DFT results

With DFT (r2SCAN), we obtain for SrZr₂O₅ (#14) a mean atomic volume of 11.8 Å3/atom. With DFT (r2SCAN), we obtain for Mn₅Al₂Si₃ (#123) a mean atomic volume of 12.5 Å3/atom. Calculations on MgMnTa2Se6 (P21/m) with r2SCAN+rVV10 yield a mean atomic volume of 21.4 Å3/atom. With DFT (r2SCAN), we obtain for ZrTi₂C (#63) a mean atomic volume of 15.6 Å3/atom. With DFT (r2SCAN), we obtain for InZr₃N₅ (#6) a mean atomic volume of 14.6 Å3/atom. With DFT (r2SCAN), we obtain for TmB18C3 (Imm2) a mean atomic volume of 7.7 Å3/atom. Calculations on CaAl₅P₃ (#6) with DFT (r2SCAN) yield a mean atomic volume of 21.5 Å3/atom. Calculations on chalcopyrite ZnGeAs₂ with r2SCAN+rVV10 yield a mean atomic volume of 22.3 Å3/atom. Measurements on it find a volume of 22.40 Å³/atom (diffraction).